First-principles data

r2SCAN predicts that TlTi2 (I4/mmm, tetragonal) has an atomic volume of 18.6 Å³/atom. r2SCAN gives AlCu2Ir (I4/mmm, tetragonal) an atomic volume of 12.8 Å³/atom. r2SCAN predicts that PbAgSeF (P4/nmm, tetragonal) has an atomic volume of 20.3 Å³/atom. LDA predicts that WNa3O3F3 (R3, rhombohedral) (-1.2% uniaxial strain along [0001]) has an atomic volume of 12.5 Å³/atom. LDA gives Hf2PdSi2 (Immm) (at 1.5 GPa) an atomic volume of 15.8 Å³/atom. LAK predicts that AlLaCl6 (Fm-3m, cubic) has an atomic volume of 33.3 Å³/atom. r2SCAN+D3(BJ) gives AlKRbF5 (Pmmm, orthorhombic) an atomic volume of 16.7 Å³/atom. r2SCAN+rVV10+SOC predicts that ordered AgAlS0.5Se1.5 (C2, monoclinic) has an atomic volume of 23.2 Å³/atom. HSEsol gives L21 GaFe2Mn (remark: not the ground state; doubtful) an atomic volume of 13.5 Å³/atom. HSE06 predicts that SnPb2MgSe4 (P2/m, monoclinic) has an atomic volume of 26.7 Å³/atom. PET-MAD-S 1.6 (machine-learned potential) gives Hf2ScN3 (Immm, orthorhombic) an atomic volume of 11.5 Å³/atom. r2SCAN gives MgGa2TiO6 (R3) an atomic volume of 9.9 Å³/atom. HSE06 gives AlMn2LaMg (F222, orthorhombic) (remark: doubtful) an atomic volume of 24.0 Å³/atom. BEEF-vdW gives Al2Ga2Ca (P4/nmm, tetragonal) an atomic volume of 20.8 Å³/atom. In the lab, Al2Ga2Ca (I4/mmm) shows a volume of 20.16 Å³/atom (diffraction). r2SCAN gives Sn2Pd3Sc2 (R3m, rhombohedral) an atomic volume of 19.2 Å³/atom. r2SCAN gives Ir2HfSc (Cmmm, orthorhombic) an atomic volume of 17.0 Å³/atom. PET-MAD-S 1.6+D3(BJ) (machine-learned potential) gives Sc2InGaN4 (Cmmm) an atomic volume of 11.1 Å³/atom. r2SCAN gives HfZnO3 (R3c, rhombohedral) an atomic volume of 11.5 Å³/atom. PBEsol predicts that ordered Sc0.25Ga0.25Al0.5N (Cmmm, orthorhombic) (-1% biaxial strain in the (100) plane) has an atomic volume of 9.2 Å³/atom. HSE06 predicts that InHg2AgTe3Se (Cm, monoclinic) has an atomic volume of 33.2 Å³/atom. MACE-MPA-0 (machine-learned potential) predicts that LaSc2LuO6 (P3m1) has an atomic volume of 13.0 Å³/atom. PBEsol predicts that Cu2Ba2O3 (C2/m, monoclinic) has an atomic volume of 20.5 Å³/atom. HSE06 predicts that ordered In0.6Ga0.2Al0.2N (R3m, rhombohedral) has an atomic volume of 13.6 Å³/atom. PBEsol gives zinc-blende MgTe an atomic volume of 33.4 Å³/atom. In experiments on MgTe (P63mc), the volume is 32.42 Å³/atom (diffraction). HSE06 gives CuNiLaCa (Amm2, orthorhombic) an atomic volume of 23.8 Å³/atom. r2SCAN gives MnRb2I4 (I4/mmm, tetragonal) an atomic volume of 43.4 Å³/atom. PBEsol predicts that ordered Ge0.25Si0.75C (P-4m2, tetragonal) (-1.5% uniaxial strain along [001]) has an atomic volume of 10.6 Å³/atom. PBEsol gives NbCu3Se2Te2 (Cmm2, orthorhombic) an atomic volume of 23.5 Å³/atom. PBEsol gives RuFe2Nb9 (C2/m, monoclinic) an atomic volume of 15.8 Å³/atom. r2SCAN+SOC predicts that AlGa2BSb4 (P3m1, trigonal) has an atomic volume of 26.3 Å³/atom. HSE06 gives NiRuCoSc3 (I4/mmm, tetragonal) (remark: doubtful: a missing or small moment may come from starting with too little spin, or none) an atomic volume of 15.6 Å³/atom. GAM predicts that AgAsO3 (C2/m, monoclinic) has an atomic volume of 13.0 Å³/atom. When AgAsO3 (Pca21) is measured, the volume is 13.57 Å³/atom (diffraction).